Ni2In-type dicobalt germanide was studied in WC, where its theoretical energy band gap equals 0.0 eV. In experiments on it, the band gap is 0 eV (hexagonal, metallic, no gap).
Ge1 Si2 in I-4m2, no. 119 (-3% biaxial strain parallel to (001), zero out-of-plane strain) was studied in DFT (LDA), where its ΔE vs. the undeformed cell equals 25.53 meV/atom and its average in-plane stress (σxx + σyy)/2 (tensile > 0) equals -7.039 GPa.
Within DFT-PBEsol, Al3 Co2 Cu2 Ru1 in I4mm, no. 107 (remark: doubtful: it relaxed to a cell whose proportions differ from the given one's by over 8%) is found to have a net magnetization of 0.3 Bohr magnetons per atom.
Within RS-DDH, strontium pyroantimonate weberite (ε_biax = -0.8% in the (001) plane) is found to have a theoretical direct gap Eg,dir of 4.757 eV.
Within MS-PBEl, O8 P2 Sr1 Zr1 in P-3m1, no. 164 is found to have a hole effective mass (harmonic mean over directions) of 2.255 m_e.
Within HSEsol, Al1 Mo1 V2 in P42/mmc, no. 131 is found to have a theoretical energy band gap of 0.0 eV.
Cd1 Pd2 Pt1 in P4/mmm, no. 123 (using the PtPd2In cell parameters) was studied in DFT-PBEsol, where its density of states within about 0.2 eV of the Fermi energy equals 0.919 states/eV per atom and its mean carrier speed at the Fermi energy equals 3.534 10⁵ m/s.
Within PBE0-1/3, Al1 B1 P2 in P3m1, no. 156 (+0.5% uniaxial strain parallel to [1-100]) is found to have a theoretical energy band gap of 2.3 eV.
In6P4SbAs in Cm was studied in DFT-r2SCAN, where its V/N equals 28 Å^3/atom.
F2 La1 Lu1 Se2 in Amm2, no. 38 was studied in DFT-HSE06, where its V/N equals 24 Å^3/atom.
ordered Ge0.5Si2Sn0.5C2 in I-4, no. 82 was studied in DFT-PBEsol, where its Hill shear modulus equals 122.1 GPa, its Young's modulus (Voigt–Reuss–Hill average) equals 293.0 GPa, its C11 equals 296.1 GPa, its C12 equals 80.28 GPa and its C13 equals 107.3 GPa.
AgCNS in Pnnm was studied in WC (remark: doubtful: it includes the strain energy of another functional's geometry), where its ΔEf equals 0.3 eV per atom. In experiments on AgCNS (C2/c), the formation enthalpy is 88 kJ/mol (298 K).
3R-WS2 in R3m (+2.4% uniaxial strain along [1-100], other dimensions held) was studied in GFN1-xTB (tight binding) (remark: doubtful: it relaxed to a cell whose proportions differ from the given one's by over 8%), where its ΔE vs. the undeformed cell equals 5.983 meV/atom and its uniaxial stress (tension positive) equals 4.571 GPa.
K5AuI2Br2 in Cm was studied in DFT-r2SCAN, where its average distance d_avg from I to the 6 nearest atoms equals 3.492 angstrom and its average distance d_avg from Br to the 6 nearest atoms equals 3.346 angstrom.
Within rMS-RPBEl, I6 K1 Rb2 Y1 in R-3, no. 148 is found to have a mixing energy relative to Rb3YI6 and K3YI6 in the R-3 structure of -1.184 meV/atom.
Mg4Zn3Ga in P4/mmm was studied in SevenNet-l3i5 (machine-learned potential) (remark: without LO-TO splitting), where its highest optical phonon frequency at Γ equals 198 cm^-1.